DFT results

[hybrid DFT (HSE06)] tetragonal SnSr₃S₄ (space group I4/mmm, tetragonal): theoretical direct gap Eg^dir = 1.46 eV, theoretical electronic band gap Eg with SOC included = 1.31 eV, theoretical smallest same-k valence-to-conduction gap with SOC = 1.34 eV
[hybrid DFT (HSE06)] Th3P4-type Th₃As₄: theoretical direct gap Eg^dir = 0.74 eV, theoretical electronic band gap Eg with SOC included = 0.43 eV, theoretical smallest same-k valence-to-conduction gap with SOC = 0.65 eV [observed: band gap 0.43 eV (experimental value quoted from the Gmelin handbook)]
[hybrid DFT (HSE06)] monoclinic NpCdK₂Se₄ (space group P2/m, monoclinic): theoretical direct gap Eg^dir = 2.03 eV
[hybrid DFT (HSE06)] PrPS (space group Pnma) (remark: 4f levels left out): theoretical direct gap Eg^dir = 1.24 eV